[r2SCAN+rVV10] C₃H₅N₃O₈ (Cmc2₁), biaxially strained by -1% in the (001) plane (remark: doubtful): conduction-band effective mass = 6.33 m_0
[PBEsol] Fe₃Co₂ (P3̄m1), biaxially strained by -3% in the (0001) plane: magnetization M = 2.25 μB/atom
[HSE06] AgInAl5 (P4/mmm): calculated VBM–CBM gap = 0.00 eV
[HSE06] Au2CuPbTe4 (I-42m): atomic volume = 31.0 Å^3/atom
[SCAN] Ta₅Nb (P3̄m1), ε_[0001] = +1.5%, uniaxial: density of states within about 0.2 eV of the Fermi energy = 1.307 states/eV per atom
[LDA] ordered MnAl₁.₅Ga₁.₅ (P2/m) (remark: doubtful: it includes the strain energy of another functional's geometry): formation energy per atom = -0.09 eV per atom
[PBEsol] CaPdS₂O (Cmcm) (remark: without LO-TO splitting): highest Γ-point phonon frequency = 515 cm-1
[TPSS] cobalt metastannate (CoSnO₃) (R3̄): magnetization M = 0.60 μB/atom
[MACE-MPA-0 (machine-learned potential)] VNiSi (Pnma), ε_[001] = -2.4%, uniaxial: atomic volume = 12.1 Å^3/atom
[r2SCAN] Nb5CrC3N3 (P3m1): mass per unit volume = 7.683 g/cm^3, mean NN distance = 2.188 Å, unit-cell edge length a = 2.960 Å, c-axis length = 16.94 Å, mean Cr-site bond distance (CN = 6) = 2.116 Å
[HSE06] Nb₈Pb (I4/mmm): formation energy per atom = 0.02 eV per atom
[TM] Fe3Ir2PdNi6 (Pmm2): density of states within about 0.4 eV of the Fermi energy = 0.903 states/eV per atom, spin polarization around the Fermi energy = -28.68 %, maximum spin magnetic moment on a single atom = 2.995 μ_B
[SevenNet-0 (machine-learned potential)] Li₃MgRe₂Pd₁₈ (I4mm) (remark: without LO-TO splitting): highest Γ-point phonon frequency = 314 cm-1
[PBEsol] Ti₂Cu₃ (P4/nmm), +3.6% (001) biaxial strain, out-of-plane dimension fixed: density of states within about 0.2 eV of the Fermi energy = 0.504 states/eV per atom, spin polarization around the Fermi energy = 0.81 %, maximum spin magnetic moment on a single atom = 0.239 μ_B, strain energy per atom = 33.36 meV atom⁻¹, mean in-plane stress (negative in compression) = 10.22 GPa
[CAM-B3LYP] wurtzite-stannite copper cadmium germanium sulfide (Pmn2₁), biaxially strained by +1% in the (010) plane: calculated VBM–CBM gap = 4.51 eV [expt.: unstrained Cu2CdGeS4 (orthorhombic wurtzite-like, Pmn21): band gap = 2.05 eV (quoted from earlier experiment)]
[r2SCAN50] Zn₆STe₅ (P3m1): calculated VBM–CBM gap = 3.85 eV